First-principles data

Compound & Space group & System & Theory & Remark & Result & measured \\
\hline
Ag$_{2}$GeS$_{2}$Te & #36 & - & GW (G0W0 from HSE06) & - & theoretical band gap E$_{g}$ 1.6 eV & - \\
MgCdInBi & #47 & uniaxial strain ∥ [001]: -1.6% & vdW-DF-C09 & - & minimum optical phonon frequency ω$_{min}$ at the Γ point (imaginary modes negative) 25.40 cm^-1 & - \\
Cd$_{2}$MgS$_{2}$Te & #119 & - & DFT-PBEsol & - & C$_{33}$ 55.15 GPa; C$_{44}$ 22.09 GPa; Voigt-Reuss-Hill Poisson ratio ν$_{VRH}$ 0.362; polycrystalline longitudinal sound velocity 3.997 km s⁻¹; transverse elastic wave velocity in the polycrystal 1.858 km s⁻¹; Debye temperature Θ$_{D}$ from the average sound velocity 208.3 K & - \\
SrAuCuSi$_{2}$ & #119 & under uniaxial strain of +1.6% in the [001] direction, other dimensions fixed & DFT-HSE06 & - & minimum optical phonon frequency ω$_{min}$ at the Γ point (imaginary modes negative) 73.88 cm^-1 & - \\
Sn$_{2}$In$_{2}$Te$_{5}$ & #164 & - & r²SCAN+SOC & doubtful: it includes the strain energy of another functional's geometry & formation energy -0.3 eV per atom & - \\
SnTiO$_{3}$ & #11 & - & DFT-r2SCAN & - & bulk modulus B 44 GPa & SnTiO3 (R-3): bulk modulus = 23 GPa (synchrotron powder diffraction in a diamond anvil cell to 19 GPa) \\
ordered Cd$_{0.6}$Zn$_{0.4}$Se$_{0.6}$S$_{0.2}$Te$_{0.2}$ & #8 & - & Stillinger-Weber (force field) & - & isotropic shear modulus μ (Hill approximation) 30.18 GPa; Young's modulus E in the Hill approximation 77.62 GPa; highest Gamma-point phonon wavenumber of the calculated cell 404.2 cm^-1; excess enthalpy over a mechanical mixture of Imm2 Cd$_{3}$Zn$_{2}$Se$_{4}$Te and Imm2 Cd$_{3}$Zn$_{2}$S$_{4}$Te 4.118 meV per atom; Voigt-Reuss-Hill Poisson ratio ν$_{VRH}$ 0.286; polycrystalline longitudinal sound velocity 4.280 km s⁻¹ & - \\
Ta$_{2}$Pb & #63 & - & DFT-r2SCAN & - & ρ$_{calc}$ 16.05 g/cm³; mean nearest-neighbor separation 2.895 Å; unit-cell edge length a 3.625 Å; b-axis lattice constant 13.71 Å; c 4.739 Å; mean radius of the first coordination shell around the tantalum site 3.079 Å & - \\
RuPt$_{2}$AuAl$_{2}$ & #115 & - & DFT-r2SCAN & - & bulk resistivity × MFP, c direction 45.94 10⁻¹⁶ Ω m² & - \\
CaWSe2O2 & I41 & - & optB88-vdW & - & cell volume per atom 20 Å3/atom & - \\
Hf$_{2}$ZrS$_{2}$Se$_{4}$ & #12 & -3% biaxial strain parallel to (001) & r²SCAN+D3(BJ) & - & unit-cell edge length a 13.46 Å; b-axis lattice constant 3.612 Å; c 9.006 Å; ρ$_{calc}$ 6.512 g/cm³; mean nearest-neighbor separation 2.598 Å; shortest Hf–X distance (X in the first shell) 2.522 Å & - \\
MgAgCu & #129 & - & PET-MAD-S 1.6 (machine-learned potential) & - & C$_{44}$ 58.44 GPa; Voigt-Reuss-Hill Poisson ratio ν$_{VRH}$ 0.323; polycrystalline longitudinal sound velocity 4.050 km s⁻¹; transverse elastic wave velocity in the polycrystal 2.070 km s⁻¹; Debye temperature Θ$_{D}$ from the average sound velocity 275.0 K & - \\
ordered Cd$_{2}$Se$_{0.5}$S$_{0.5}$Po & #82 & - & rSCAN & - & cell volume per atom 32 Å3/atom & - \\
K$_{2}$TaBiO$_{6}$ & #225 & - & MS1 & - & formation energy -1.9 eV per atom & - \\
NbNi2 & Cmcm & +1.6% biaxial strain in the (001) plane & DFT-PBEsol & - & cell volume per atom 13 Å3/atom & - \\
ordered CdS$_{0.6}$Se$_{0.4}$ & #119 & uniaxial strain ∥ [001]: +2% & DFT (LDA) & - & minimum optical phonon frequency ω$_{min}$ at the Γ point (imaginary modes negative) 28.98 cm^-1 & - \\